PbCuVO4(OH) (Pnma): theory against experiment

Volume: calculated: r2SCAN+U 11.96 Å³/atom; DFT-r2SCAN 11.94 Å³/atom | experiment: 12.01 Å³/atom (diffraction)
Density: calculated: r2SCAN+U 6.21 g/cm³; DFT-r2SCAN 6.22 g/cm³ | experiment: 5.9 g/cm³ (mottramite)